Computed values

Q: What does HSE06 give for elpasolite K$_2$LiScF$_6$ (Fm$\bar{3}$m)?
A: The calculated least direct gap is 9.50 eV, the density is 2.95 g/cm³ and the energy above competing phases is -3 meV/atom.

Task: estimate the HSEsol result for orthorhombic lead bromochloride (PbBrCl) (Pnma).
Answer: calculated least direct gap 4.45 eV, density 6.67 g/cm³ and energy above competing phases -9 meV/atom

Task: estimate the HSE06 result for orthorhombic LiCuS (Ibam).
Answer: calculated least direct gap 3.01 eV

Task: estimate the r2SCAN result for K2InBi (P41).
Answer: calculated least direct gap 0.19 eV

Q: What does HSE06 give for orthorhombic NaAg$_2$SbS$_4$ (I222)?
A: The calculated least direct gap is 1.37 eV.

Q: What does HSE06+D3 give for trigonal ZrOSe (P$\bar{3}$m1)?
A: The calculated least direct gap is 2.02 eV and the density is 5.74 g/cm³.

Q: What does HSE06 give for kesterite-type copper zinc germanium sulfide?
A: The calculated least direct gap is 1.88 eV.
Measurements on Cu2ZnGeS4 (I-4) find a band gap of 2.25 eV (single crystal, spectroscopic ellipsometry at room temperature).

Q: What does r²SCAN+U give for triclinic manganese(III) arsenate (MnAsO$_4$) (P$\bar{1}$)?
A: The calculated least direct gap is 2.38 eV.

Task: estimate the HSE06 result for rhombohedral BiFeO3 (R3c).
Answer: calculated least direct gap 3.58 eV and density 8.27 g/cm³
When BiFeO3 (R3c) is measured, the density is 8.331 g/cm³ (perovskite, from unit-cell volume).

Task: estimate the HSE06 result for SrSi2O2N2 (Cmc21).
Answer: calculated least direct gap 5.49 eV
Experimentally, SrSi2O2N2 (P1) has a band gap of 5.88 eV.

Task: estimate the r2SCAN result for Ba2CrF6 (P4/mbm).
Answer: calculated least direct gap 2.25 eV

Task: estimate the r²SCAN+rVV10 result for RbBaBi (Pnma).
Answer: calculated least direct gap 0.67 eV

Q: What does HSE06 give for Na2PdH6 (P-3m1)?
A: The calculated least direct gap is 3.80 eV.

Task: estimate the HSEsol result for rock-salt strontium selenide.
Answer: calculated least direct gap 3.59 eV, density 4.63 g/cm³ and energy above competing phases -486 meV/atom
As measured, it has a smallest direct gap of 4.47 eV (NaCl type, single crystal, 2 K, direct gap at X point) and a density of 4.54 g/cm³.

Q: What does r²SCAN+D4 give for triclinic Cl$_4$O$_3$ (P$\bar{1}$)?
A: The calculated least direct gap is 1.77 eV.

Task: estimate the r2SCAN result for tetragonal RbNaZrF$_6$ (P4/nmm).
Answer: calculated least direct gap 7.62 eV

Q: What does r2SCAN give for triclinic MgMn$_2$SbO$_6$ (P1)?
A: The calculated least direct gap is 1.37 eV.

Q: What does r2SCAN give for orthorhombic Ba$_2$Sc$_2$O$_5$ (Ima2)?
A: The calculated least direct gap is 3.23 eV.

Task: estimate the HSE06 result for orthorhombic Li$_2$ZnO$_2$ (Fdd2).
Answer: calculated least direct gap 4.25 eV

Task: estimate the r²SCAN+rVV10 result for cubic Cs$_2$TaCl$_6$ (Fm$\bar{3}$m).
Answer: calculated least direct gap 0.51 eV

Task: estimate the HSE06 result for orthorhombic Na$_2$AgAs (Cmcm).
Answer: calculated least direct gap 1.25 eV

Q: What does HSE06 give for monoclinic MgP$_2$ (P2$_1$/c)?
A: The calculated least direct gap is 1.80 eV.

Q: What does HSE06 give for tetragonal sodium perrhenate (NaReO$_4$) (I4$_1$/amd)?
A: The calculated least direct gap is 5.61 eV.

Q: What does r²SCANh give for orthorhombic Ra$_2$MgS$_3$ (Pnma)?
A: The calculated least direct gap is 3.49 eV, the calculated band gap with spin-orbit coupling is 3.44 eV, the density is 5.34 g/cm³ and the energy above competing phases is -5 meV/atom.